First-principles data

PtS₂Se₂Sn (P6̄m2) was studied in LDA, where its mean atomic volume equals 21 Å3/atom.
Within PET-OMat-S (machine-learned potential), Be2Pb2P3Sb (C2) is found to have a mean atomic volume of 23 Å3/atom.
Within LDA, Y₆Zn₂AlIn₃ intermetallic (I4mm) is found to have a DOS near E_F (about ±0.4 eV) of 0.642 states/eV per atom.
AuCuGa₂Se₂Te₂ (C2) was studied in r²SCAN, where its frequency of the highest optical mode at Γ in the computed cell equals 236.4 cm^-1 and its energy relative to the composition-weighted average of AuCuGa₂Te₄ and AuCuGa₂Se₄ in their I4̄2m forms equals 10.91 meV atom⁻¹.
tetragonal lanthanum vanadate was studied in LDA, where its mean atomic volume equals 14 Å3/atom. As measured, LaVO4 (P21/c) has a volume of 13.90 Å³/atom (293 K, diffraction).
Within rVV10, InGaS₃ (indium gallium sulfide) (Cmc2₁) (under biaxial strain of +1.5% in the (010) plane) is found to have a softest optical mode frequency at q = 0 (negative if unstable) of 40.03 cm^-1.
AsGa₃PSb (C222) was studied in PET-OMat-S (machine-learned potential), where its E_f equals -0.3 eV per atom.
Within SevenNet-l3i5+D3(BJ) (machine-learned potential), CGa₄O₄ (I4̄) is found to have a bulk modulus of 103 GPa.